DFT results

formula; symmetry; theory; remark; result; experiment
Co7Pt; Fm-3m; DFT (PBEsol); -; "c44 160.5 GPa; largest single-site spin moment (m_max) 1.763 μB; alloy formation energy referenced to the Fm-3m phases of cobalt and platinum -10.72 meV atom⁻¹; Poisson's ratio from the Hill-averaged bulk and shear moduli 0.292; longitudinal wave speed cL in a polycrystal 5.797 km s⁻¹; polycrystalline shear wave velocity 3.144 km s⁻¹"; -
ZrPdAg; I4mm; MACE-MPA-0 (machine-learned potential); -; "c44 64.39 GPa; Poisson's ratio from the Hill-averaged bulk and shear moduli 0.341"; -
GaAlAsSb; R3m; DFT (PBEsol); -; "c44 29.85 GPa; Poisson's ratio from the Hill-averaged bulk and shear moduli 0.268; theoretical Vickers hardness (Hv, empirical model) 4.946 GPa; longitudinal wave speed cL in a polycrystal 4.676 km s⁻¹; polycrystalline shear wave velocity 2.633 km s⁻¹; Debye temperature from elastic constants 295.2 K"; -
Al2GeTe; I-42d; MACE-MPA-0 (machine-learned potential); -; "c44 29.28 GPa; Poisson's ratio from the Hill-averaged bulk and shear moduli 0.311; longitudinal wave speed cL in a polycrystal 4.530 km s⁻¹; polycrystalline shear wave velocity 2.371 km s⁻¹; Debye temperature from elastic constants 262.7 K"; -
Ag5Al4; I4/mmm; EAM (force field); -; "c44 41.35 GPa; maximum phonon frequency at Γ (simulation cell) 260.4 cm⁻¹; Poisson's ratio from the Hill-averaged bulk and shear moduli 0.366; longitudinal wave speed cL in a polycrystal 4.512 km s⁻¹; polycrystalline shear wave velocity 2.077 km s⁻¹; Debye temperature from elastic constants 272.5 K"; -
La2Pt6Zn; P-3m1; PET-OMAD-S (machine-learned potential); -; "c44 18.15 GPa; Poisson's ratio from the Hill-averaged bulk and shear moduli 0.384; longitudinal wave speed cL in a polycrystal 3.620 km s⁻¹; polycrystalline shear wave velocity 1.570 km s⁻¹; Debye temperature from elastic constants 199.2 K"; -
Mg4Au2In; R-3m; MACE-MPA-0 (machine-learned potential); -; "c44 17.79 GPa; Poisson's ratio from the Hill-averaged bulk and shear moduli 0.332; longitudinal wave speed cL in a polycrystal 3.150 km s⁻¹; polycrystalline shear wave velocity 1.581 km s⁻¹; Debye temperature from elastic constants 191.9 K"; -
PtNi6; R-3; PET-OMat-S (machine-learned potential); -; "c44 73.62 GPa; Poisson's ratio from the Hill-averaged bulk and shear moduli 0.318; longitudinal wave speed cL in a polycrystal 5.349 km s⁻¹; polycrystalline shear wave velocity 2.763 km s⁻¹; Debye temperature from elastic constants 407.4 K"; -
WCo4Al; P-3m1; MACE-MPA-0 (machine-learned potential); -; "c44 59.50 GPa; Poisson's ratio from the Hill-averaged bulk and shear moduli 0.334; longitudinal wave speed cL in a polycrystal 5.358 km s⁻¹; polycrystalline shear wave velocity 2.676 km s⁻¹; Debye temperature from elastic constants 391.5 K"; -
RbScHgF6; P312; SevenNet-0 (machine-learned potential); -; "c44 9.20 GPa; Poisson's ratio from the Hill-averaged bulk and shear moduli 0.331"; -
Zr3Co2PdAl3; P-62m; MACE-MPA-0 (machine-learned potential); -; "c44 76.48 GPa; Poisson's ratio from the Hill-averaged bulk and shear moduli 0.344; longitudinal wave speed cL in a polycrystal 5.569 km s⁻¹; polycrystalline shear wave velocity 2.716 km s⁻¹; Debye temperature from elastic constants 357.3 K"; -
MgAl2SnAs4; I-42m; hybrid DFT (HSE06); -; "c44 43.86 GPa; Poisson's ratio from the Hill-averaged bulk and shear moduli 0.279; longitudinal wave speed cL in a polycrystal 5.159 km s⁻¹; polycrystalline shear wave velocity 2.855 km s⁻¹; Debye temperature from elastic constants 323.8 K"; -
ZrTi3C2Se2; P3m1; PET-OMAD-S+D3(BJ) (machine-learned potential); -; "c44 164.1 GPa; Poisson's ratio from the Hill-averaged bulk and shear moduli 0.201"; -
RbVN2; Fd-3m; DFT (PBEsol); -; "c44 51.68 GPa; Poisson's ratio from the Hill-averaged bulk and shear moduli 0.349"; -
ScIn2CrO6; R3; PET-OMat-S (machine-learned potential); -; "c44 76.21 GPa; Poisson's ratio from the Hill-averaged bulk and shear moduli 0.311; longitudinal wave speed cL in a polycrystal 6.681 km s⁻¹; polycrystalline shear wave velocity 3.502 km s⁻¹; Debye temperature from elastic constants 508.0 K"; -
KScTe4; P4/nbm; PET-OMat-S (machine-learned potential); -; "c44 9.92 GPa; Poisson's ratio from the Hill-averaged bulk and shear moduli 0.256; longitudinal wave speed cL in a polycrystal 3.141 km s⁻¹; polycrystalline shear wave velocity 1.798 km s⁻¹; Debye temperature from elastic constants 185.6 K"; -
IrCuO4; I41md; MACE-MPA-0 (machine-learned potential); -; "c44 33.61 GPa; Poisson's ratio from the Hill-averaged bulk and shear moduli 0.412; longitudinal wave speed cL in a polycrystal 5.129 km s⁻¹; polycrystalline shear wave velocity 1.980 km s⁻¹; Debye temperature from elastic constants 303.8 K"; -
SrZnSi; P-6m2; PET-OMat-S (machine-learned potential); -; "c44 27.52 GPa; Poisson's ratio from the Hill-averaged bulk and shear moduli 0.205; longitudinal wave speed cL in a polycrystal 4.841 km s⁻¹; polycrystalline shear wave velocity 2.950 km s⁻¹; Debye temperature from elastic constants 334.7 K"; -
SrCaPt6Ga4; P6/mmm; hybrid DFT (HSE06); -; "c44 63.80 GPa; maximum phonon frequency at Γ (simulation cell) 269.1 cm⁻¹; alloy formation enthalpy from the P6/mmm parent compounds SrPt3Ga2 and CaPt3Ga2 0.413 meV atom⁻¹; Poisson's ratio from the Hill-averaged bulk and shear moduli 0.278; longitudinal wave speed cL in a polycrystal 4.474 km s⁻¹; polycrystalline shear wave velocity 2.482 km s⁻¹"; -
Ta2WMo; P4mm; PET-OMAD-S (machine-learned potential); -; "c44 69.08 GPa; Poisson's ratio from the Hill-averaged bulk and shear moduli 0.352; longitudinal wave speed cL in a polycrystal 4.439 km s⁻¹; polycrystalline shear wave velocity 2.119 km s⁻¹; Debye temperature from elastic constants 278.6 K"; -
Pd4Te; P-421c; MACE-MPA-0 (machine-learned potential); -; "c44 29.03 GPa; Poisson's ratio from the Hill-averaged bulk and shear moduli 0.402; longitudinal wave speed cL in a polycrystal 3.941 km s⁻¹; polycrystalline shear wave velocity 1.593 km s⁻¹; Debye temperature from elastic constants 206.9 K"; -
W2Ir3Co3; P-6m2; PET-OMat-S (machine-learned potential); -; "c44 139.2 GPa; Poisson's ratio from the Hill-averaged bulk and shear moduli 0.269"; -
HfTi3C3N; R3m; PET-OMAD-S (machine-learned potential); -; "c44 193.2 GPa; Poisson's ratio from the Hill-averaged bulk and shear moduli 0.208"; -
Rb2MnF5; P4/mmm; DFT (PBEsol); not the ground state; "c44 9.13 GPa; largest single-site spin moment (m_max) 3.642 μB; Poisson's ratio from the Hill-averaged bulk and shear moduli 0.295; longitudinal wave speed cL in a polycrystal 3.216 km s⁻¹; polycrystalline shear wave velocity 1.734 km s⁻¹; Debye temperature from elastic constants 217.3 K"; ordered moment 3.3 μB (for Mn, give or take 0.1, by neutron diffraction, on a powder)